Simulation summary

r2SCAN meta-GGA gives Sn2TaNbO7 [Cm] (+3% uniaxial strain along [001]) (remark: without LO-TO splitting) a maximum zone-center phonon frequency (no LO-TO splitting) of 839 cm⁻¹. PET-OMat-S (machine-learned potential) gives VRu [#123] (remark: without LO-TO splitting) a maximum zone-center phonon frequency (no LO-TO splitting) of 94 cm⁻¹. HSE06 hybrid DFT gives Cu3In2Ge [P6/mmm] (on the lattice of Ni3In2Ge) (remark: without LO-TO splitting) a maximum zone-center phonon frequency (no LO-TO splitting) of 287 cm⁻¹. r2SCAN meta-GGA predicts that TaPt [#51] (uniaxially strained by +2% along [001]) (remark: without LO-TO splitting) has a maximum zone-center phonon frequency (no LO-TO splitting) of 179 cm⁻¹. GGA-PBEsol gives Pd6Ag2B [#225] (remark: without LO-TO splitting) a maximum zone-center phonon frequency (no LO-TO splitting) of 552 cm⁻¹. PET-OMAD-S (machine-learned potential) gives Ag2HgPbS2Te2 [#42] (remark: without LO-TO splitting) a maximum zone-center phonon frequency (no LO-TO splitting) of 250 cm⁻¹. GGA-PBEsol predicts that GaZn2SbSO5 [#1] (remark: without LO-TO splitting) has a maximum zone-center phonon frequency (no LO-TO splitting) of 637 cm⁻¹. GGA-PBEsol gives CsCaP [P4/nmm] (+1% biaxial strain in the (001) plane) (remark: without LO-TO splitting) a maximum zone-center phonon frequency (no LO-TO splitting) of 240 cm⁻¹. PET-OMat-S (machine-learned potential) predicts that AgIr2CuAl4 [#99] (remark: without LO-TO splitting) has a maximum zone-center phonon frequency (no LO-TO splitting) of 390 cm⁻¹. GGA-PBEsol gives ZrPd3Au2 [#65] (remark: without LO-TO splitting) a maximum zone-center phonon frequency (no LO-TO splitting) of 201 cm⁻¹. r2SCAN meta-GGA predicts that Ag2ZnSiO4 [#82] (remark: without LO-TO splitting) has a maximum zone-center phonon frequency (no LO-TO splitting) of 885 cm⁻¹. r2SCAN meta-GGA gives ordered CdSe0.25Te0.75 [#6] ((001) biaxial strain, ε = -1.5%) (remark: without LO-TO splitting) a maximum zone-center phonon frequency (no LO-TO splitting) of 177 cm⁻¹. SevenNet-0+D3(BJ) (machine-learned potential) predicts that Ga4PAsSb2 [Pmm2] (-0.75% uniaxial strain along [010]) (remark: without LO-TO splitting) has a maximum zone-center phonon frequency (no LO-TO splitting) of 318 cm⁻¹. SevenNet-l3i5 (machine-learned potential) predicts that ordered In0.6Ga0.4As [#160] (remark: without LO-TO splitting) has a maximum zone-center phonon frequency (no LO-TO splitting) of 224 cm⁻¹. Experiment gives In0.6Ga0.4As (alloy, F-43m) a highest zone-centre phonon of 255 cm⁻¹ (far-infrared reflectivity). r2SCAN+D3(BJ) predicts that ordered Ta0.5Nb1.5Se [#99] ((001)-plane biaxial strain: +3%, cell clamped out of plane) (remark: without LO-TO splitting) has a maximum zone-center phonon frequency (no LO-TO splitting) of 256 cm⁻¹. DFT-LDA gives Ac2SH4 [#166] (remark: without LO-TO splitting) a maximum zone-center phonon frequency (no LO-TO splitting) of 1133 cm⁻¹.